First-principles data

Within PBEsol, wurtzite aluminium antimonide (P6$_{3}$mc, No. 186) (-0.75% (0001) biaxial strain) is found to have a V/N of 29.0 Å3/atom. When unstrained AlSb (F-43m) is measured, the volume is 28.86 Å³/atom (diffraction).

Rb2I2BrCl (P-1) (2 + 2 superlattice) was studied in HSE06, where its calculated band gap E$_{g}$ equals 2.88 eV.

CaAg$_{2}$Zn$_{2}$ (I4/mmm, No. 139) was studied in SG4, where its lowest zone-center optical phonon frequency (negative if imaginary) equals 90.64 cm^-1.

AlP3 (R-3m) was studied in PET-MAD-S 1.6 (machine-learned potential), where its shear modulus (VRH average) equals 54.30 GPa, its Young's modulus (Voigt–Reuss–Hill average) equals 133.3 GPa, its elastic modulus C$_{11}$ equals 190.3 GPa, its elastic modulus C$_{12}$ equals 43.54 GPa, its elastic modulus C$_{13}$ equals 37.22 GPa and its elastic modulus C$_{33}$ equals 129.2 GPa.

Within PET-OMat-S (machine-learned potential), Mg2Pb5S4Se3 (R3m) is found to have a shear modulus (VRH average) of 25.09 GPa, a Young's modulus (Voigt–Reuss–Hill average) of 64.68 GPa, an elastic modulus C$_{11}$ of 76.83 GPa, an elastic modulus C$_{12}$ of 33.38 GPa, an elastic modulus C$_{13}$ of 39.51 GPa and an elastic modulus C$_{33}$ of 82.32 GPa.

Within EAM (force field), TiPd$_{2}$ (I4/mmm, No. 139) (under uniaxial strain of +3% in the [100] direction) (remark: without LO-TO splitting) is found to have a highest Γ-point phonon frequency of 232 cm^-1.

Sn$_{3}$GeSi$_{2}$ (Imm2, No. 44) was studied in PET-OMAD-S (machine-learned potential) (remark: without LO-TO splitting), where its highest Γ-point phonon frequency equals 336 cm^-1.

Within PBEsol, CdSn4S5 (I4) is found to have an elastic modulus C$_{44}$ of 13.20 GPa, a Poisson's ratio ν$_{H}$ in the Hill approximation of 0.310, a longitudinal wave velocity of the polycrystalline aggregate of 4.053 km/s, a v$_{t}$ (polycrystal) of 2.126 km/s and a Debye temperature from elastic constants of 248.8 K.